First-principles data

## PbSi₃CGe₃ (Pmm2), (100)-plane biaxial strain: +3.6%
HSE06 results
remark: without LO-TO splitting
top optical phonon: 694 cm⁻¹

## ScTiMo₄ (F-43m)
PET-MAD-S 1.6 (machine-learned potential) results
remark: without LO-TO splitting
top optical phonon: 381 cm⁻¹

## TaW₃Mo₄ (Pmmm), fixed TaNb₃Mo₄ cell
PET-OMat-S (machine-learned potential) results
remark: without LO-TO splitting
top optical phonon: 234 cm⁻¹

## Na2LaScSeS3 (Pm)
r2SCAN results
remark: without LO-TO splitting
top optical phonon: 280 cm⁻¹

## In2AlGaSe4 (I-42m)
HSE06 results
remark: without LO-TO splitting
top optical phonon: 377 cm⁻¹

## CH₂N₄ (P1), at 2 gigapascals
rVV10 results
remark: without LO-TO splitting
top optical phonon: 3242 cm⁻¹

## Cs₂MgCl₄ (I4/mmm)
r2SCAN results
remark: without LO-TO splitting
top optical phonon: 269 cm⁻¹

## LaPtP (P-6m2)
PBEsol results
remark: without LO-TO splitting
top optical phonon: 270 cm⁻¹

## Ta4CoSi (I422)
PBEsol results
remark: without LO-TO splitting
top optical phonon: 429 cm⁻¹

## GaAlN₂ (R3m), (0001)-plane biaxial strain: +1%
PBEsol results
remark: without LO-TO splitting
top optical phonon: 700 cm⁻¹

## ilmenite-type ZnSiO3 (R-3), -0.75% uniaxial strain along [1-100]
HSE06 results
remark: without LO-TO splitting
top optical phonon: 807 cm⁻¹

## AgCuSc₂Se₄ (I-4), at 4 gigapascals
PBEsol results
remark: without LO-TO splitting
top optical phonon: 314 cm⁻¹

## Rb₂TlI₃ (Immm)
PET-OMat-S (machine-learned potential) results
remark: without LO-TO splitting
top optical phonon: 77 cm⁻¹

## ZrGeO₄ (Cmmm), +3% biaxial strain in (001), no Poisson relaxation
PBEsol results
remark: without LO-TO splitting
top optical phonon: 710 cm⁻¹
observed: unstrained ZrGeO4 (I41/a): highest zone-centre phonon 802 cm⁻¹ (powder, Raman spectroscopy)

## BaSrCa₂P₂O (I4mm)
MACE-MPA-0 (machine-learned potential) results
remark: without LO-TO splitting
top optical phonon: 378 cm⁻¹

## Pd₇Cd (Fm-3m)
PET-MAD-S 1.6 (machine-learned potential) results
remark: without LO-TO splitting
top optical phonon: 223 cm⁻¹